Eu$_2$(SO$_4$)F$_2$ (C2) by r2SCAN → calculated smallest direct band-gap energy E$_g$,dir 0.92 eV
cotunnite-type plumbous bromide (Pnma) by HSE06 → calculated smallest direct band-gap energy E$_g$,dir 4.15 eV [experiment: optical gap = 3.93 eV (8 K, two-photon excitation spectroscopy)]
SiS2 (Pnma) by HSEsol → calculated smallest direct band-gap energy E$_g$,dir 3.09 eV, mass per unit volume 2.32 g/cm3, formation energy ΔE$_{cp}$ relative to the most competing phases 62 meV atom⁻¹ [experiment: SiS2 (orthorhombic, Ibam): density = 2.02 g/cm³]
Gd$_2$VO$_4$(AsO$_4$) (I$\bar{4}$m2) by r2SCAN → calculated smallest direct band-gap energy E$_g$,dir 3.83 eV
CsNa$_2$Cu$_3$P$_2$ (R$\bar{3}$m) by HSEsol → calculated smallest direct band-gap energy E$_g$,dir 1.08 eV, mass per unit volume 4.12 g/cm3
Sr$_2$ZnO$_2$I$_2$ (P$\bar{3}$m1) by HSE06 → calculated smallest direct band-gap energy E$_g$,dir 1.58 eV
LiTl2FeCl6 (P21/c) by r2SCAN+U+rVV10 → calculated smallest direct band-gap energy E$_g$,dir 2.08 eV
HfSnO$_4$ (Pnc2) by r2SCANh → calculated smallest direct band-gap energy E$_g$,dir 4.71 eV, mass per unit volume 8.35 g/cm3, formation energy ΔE$_{cp}$ relative to the most competing phases 37 meV atom⁻¹
K$_2$Ni$_3$O$_4$ (R$\bar{3}$m) by HSE06 → calculated smallest direct band-gap energy E$_g$,dir 3.75 eV
CuCrF$_6$ (P222$_1$) by r2SCAN+U → calculated smallest direct band-gap energy E$_g$,dir 0.60 eV
SrHfF$_6$ (Cmme) by HSE06 → calculated smallest direct band-gap energy E$_g$,dir 9.65 eV, mass per unit volume 5.71 g/cm3, formation energy ΔE$_{cp}$ relative to the most competing phases 14 meV atom⁻¹
α-potassamide by PBE → calculated smallest direct band-gap energy E$_g$,dir 2.06 eV
Si2O3(SO4) (P41212) by HSE06 → calculated smallest direct band-gap energy E$_g$,dir 7.44 eV, mass per unit volume 2.21 g/cm3, formation energy ΔE$_{cp}$ relative to the most competing phases -20 meV atom⁻¹
NaCu2TaS4 (Ama2) by PBE → calculated smallest direct band-gap energy E$_g$,dir 2.01 eV
TlInSnS$_4$ (P2/m) by HSE06 → calculated smallest direct band-gap energy E$_g$,dir 1.97 eV
NaMgF3 (Pm-3m) by HSE06 → calculated smallest direct band-gap energy E$_g$,dir 8.80 eV